Simulation summary

1. InTe [R3m], sheet, 1 layer: HSE06@PBE VBM depth below vacuum 5.80 eV
2. GeSb2Se4 [R3m], sheet, 1 layer: rev-vdW-DF2 cleaving energy 0.38 J m-2
3. monoclinic Ga4InP5 [Cm], (010) facet, 3.9 Å slab: PET-MAD-S 1.6 (machine-learned potential) surface energy 0.67 J m-2
4. cubic Ga3BP4 [P-43m]: SevenNet-0 (machine-learned potential) bulk modulus B 84 GPa
5. GaAlNAs [R3m], neutral Ga vacancy, 28-atom cell, from the pure elements: GGA-PBE E_f -0.60 eV
6. LuAuSn [F-43m], (110) surface, 7.1 Å film: vdW-DF-C09 E_vac − E_F 4.04 eV
7. trigonal ZrSiC2 [P3m1], tantalum substituting for zirconium (site 1 of 2), 1 in every 8 substituted: DFT-LDA (remark: doubtful) total spin moment per cell 0.457 μ_B, maximum site-projected spin moment 0.024 μ_B
8. rhombohedral ZnK2S2O6 [R-3m]: GGA-PBEsol (remark: doubtful) harmonic average of the effective mass of holes over crystal directions 6.336 m₀
9. monoclinic AlIn2Cu3O6 [C2/m], (100) facet, 5.1 Å slab: RPBE EA 4.06 eV
10. orthorhombic Pt3Cu2La [Cmmm]: r²SCAN ρ 13.55 g cm⁻³, mean nearest-neighbour (NN) spacing 2.679 angstrom, lattice parameter a 5.124 angstrom, cell parameter along the b axis 9.390 angstrom, lattice parameter c 4.336 angstrom, mean bond length at the Cu site for 6-fold coordination 2.597 angstrom
11. monoclinic Bi3Pt2P [P2_1]: GGA-PBEsol E_form -0.24 eV/atom
12. ZnSiO3 [R32]: HSE06@PBE calculated widest gap in the density of states around E_F 5.266 eV, calculated ε(lowest unoccupied) − ε(highest occupied) 5.266 eV
13. monoclinic CdPb3Te4 [C2/m], (100) facet, 14.6 Å slab: HSE06@PBE VBM depth below vacuum 4.34 eV
14. orthorhombic SnPbTe2 [Cmmm], neutral antisite lead on the tin sublattice, biaxial ε_∥ = -1% in (110) ({100} in cubic indices), 32 atoms/cell, μ_i from the pure elements: r²SCAN (remark: doubtful: it includes the strain energy of another functional's geometry) E_f -0.43 eV
15. orthorhombic NiPdGe2 [Pmn2_1], (100) facet, 7.1 Å slab: GGA-PBE E_vac − E_F 4.48 eV
16. tetragonal HfLiKN2 [P-4m2]: HSEsol calculated VBM–CBM gap 2.66 eV
17. trigonal ZrSSe [P3m1], 2D form, 2-layer stack: HSE calculated VBM–CBM gap 1.18 eV; vs lab value: bulk ZrSSe (alloy, P-3m1): band gap = 1.32 eV (optical absorption)
18. SiGeO4 [Pnc2]: SevenNet-0+D3(BJ) (machine-learned potential) E_form -2.20 eV/atom
19. rhombohedral zinc silicon nitride (ZnSiN2) [R3m], (11-20) facet, 9.3 Å slab: PBE0@PBE calculated VBM–CBM gap 3.19 eV
20. Ga3AlAs2Sb2 [P3m1], Te substituting for Sb (site 2 of 2), 1 in 8: DFT-LDA (remark: doubtful) electronic DOS in a window of about ±0.4 eV centered on the Fermi energy 0.128 states/eV per atom
21. hexagonal VMoS4 [P-6m2], niobium substituting for molybdenum, 1 in every 4 substituted: PBE+D3(BJ) substitution energy -0.35 eV
22. orthorhombic Mg3CdSTe3 [Pmm2]: GGA-PBE Voigt–Reuss–Hill shear modulus 14.18 GPa, Hill-averaged Young's modulus 37.82 GPa, Hill-averaged Poisson ratio 0.334, longitudinal sound velocity v_l (polycrystalline) 3.796 km/s, S-wave velocity of the polycrystalline material 1.895 km/s, Debye temperature from elastic wave velocities 200.3 K
23. Mg3Zn4CdS8 [Pm]: PET-OMAD-S+D3(BJ) (machine-learned potential) Voigt–Reuss–Hill shear modulus 21.76 GPa, Hill-averaged Young's modulus 59.10 GPa, ω_max(Γ) of the simulation cell 405.2 cm-1, mixing enthalpy with respect to Pm Mg3Zn5S8 and Pm Mg3Cd5S8 4.415 meV/atom, Hill-averaged Poisson ratio 0.358, longitudinal sound velocity v_l (polycrystalline) 5.258 km/s
24. tetragonal CoFe4 [I4/m], (110) facet, 13.5 Å slab: GGA-PBE electronic DOS in a window of about ±0.2 eV centered on the Fermi energy 0.715 states/eV per atom, degree of spin polarisation around E_F -33.53 %, maximum site-projected spin moment 2.928 μ_B
25. tetragonal Cu8PdMg3 [P-4m2], neutral vacancy on the copper sublattice (12-fold site), cell size N_atoms = 24: GGA-PBEsol electronic DOS in a window of about ±0.4 eV centered on the Fermi energy 0.348 states/eV per atom
26. TaMo2S5Se [Cm]: r2SCAN+rVV10 calculated VBM–CBM gap 0.00 eV
27. BiPd [P63/mmc], (10-10) surface, 14.7 Å film: GGA-PBEsol calculated VBM–CBM gap 0.00 eV; vs lab value: bulk BiPd (orthorhombic, Cmc21): band gap = 0 eV (a metal, no gap)
28. hexagonal tungsten phosphide (WP) [P-6m2]: AM05 electronic DOS in a window of about ±0.2 eV centered on the Fermi energy 0.380 states/eV per atom, ⟨v_F⟩ 6.861 10⁵ m/s
29. rhombohedral Mo8ZrHf3 [R3m]: r²SCAN electronic DOS in a window of about ±0.4 eV centered on the Fermi energy 0.538 states/eV per atom
30. trigonal hafnium diselenide (HfSe2) [P-3m1], arsenic substituting for selenium, doped at 1 in 18, biaxially strained by -0.5% in the (0001) plane: PBE+D3(BJ) (remark: doubtful) total spin moment per cell 0.275 μ_B, maximum site-projected spin moment 0.026 μ_B
31. tetragonal MoW3O12 [P4mm], neutral vacancy on the tungsten sublattice (site 2 of 3), cell size N_atoms = 32: GGA-PBE mean outward displacement of first-shell atoms from the defect site -0.374 angstrom, maximum host-atom displacement 1.775 angstrom
32. Al [Fm-3m], (110) surface, 11.4 Å film: GGA-PBE electronic DOS in a window of about ±0.2 eV centered on the Fermi energy 0.464 states/eV per atom